Crystal & Symmetry & Case & Method & Remark & Result & measured \\
\hline
Cu$_{2}$ZnO$_{4}$ & I4$_{1}$/amd, No. 141 & under biaxial strain of +1% in the (110) plane & CHGNet 0.3.0 (machine-learned potential) & - & strain energy E$_{s}$ 0.198 meV/atom; direction-averaged in-plane stress σ$_{ip}$ (positive for tension) 0.205 GPa & - \\
orthorhombic nickel monosilicide & Pnma, No. 62 & - & PBEsol & - & volume per atom 11.8 Å³/atom & volume 12.10 Å³/atom (diffraction) \\
ordered Hf$_{0.6}$Zr$_{0.4}$N & Immm, No. 71 & under biaxial strain of -1% in the (100) plane & PBE & - & volume per atom 11.7 Å³/atom & - \\
C40 moly disilicide & - & under biaxial strain of +2% in the (0001) plane & r2SCAN & - & volume per atom 13.7 Å³/atom & unstrained MoSi2 (I4/mmm): volume 13.42 Å³/atom (diffraction) \\
YGaAl$_{2}$O$_{6}$ & R32, No. 155 & R3 configuration, 75% heteroatomic pairs & r2SCAN & - & calculated band-gap energy 4.45 eV & - \\
Li2TaNbO6 & R-3 & +1% biaxial strain in the (0001) plane & PBE & doubtful: it includes the strain energy of another functional's geometry & strain energy E$_{s}$ -2.497 meV/atom & - \\
CdZn$_{5}$O$_{6}$ & Cm, No. 8 & under biaxial strain of +2.4% in the (100) plane & PBE & - & maximum first-shell bond length around cadmium 2.233 Å; ε$_{zz}$ (z normal to the (100) plane) -2.572 % & - \\
rock-salt PbSe & Fm-3m & -3% uniaxial strain along [111], other dimensions held & HSE06@PBE & - & calculated direct gap E$_{g}$,dir 0.633 eV & unstrained PbSe (rocksalt, Fm-3m): smallest direct gap 0.29 eV (300 K, direct) \\
Cd$_{3}$Zn$_{3}$S$_{5}$Te & P3m1, No. 156 & - & HSE06 & - & calculated band-gap energy 0.45 eV & - \\
PtNi$_{3}$Ge$_{2}$Si$_{2}$ & Pm, No. 6 & under biaxial strain of +1.2% in the (100) plane & PBEsol & - & volume per atom 13.4 Å³/atom & - \\
AlGaPAs & Pmc2$_{1}$, No. 26 & - & PBEsol & doubtful & mean clamped-ion dielectric constant 10.27; orientationally averaged refractive index in the long-wavelength limit 3.204 & - \\
CaCo$_{2}$ZrO$_{6}$ & P4/mmm, No. 123 & - & PBE & doubtful: it includes the strain energy of another functional's geometry & E$_{f}$ -1.98 eV per atom & - \\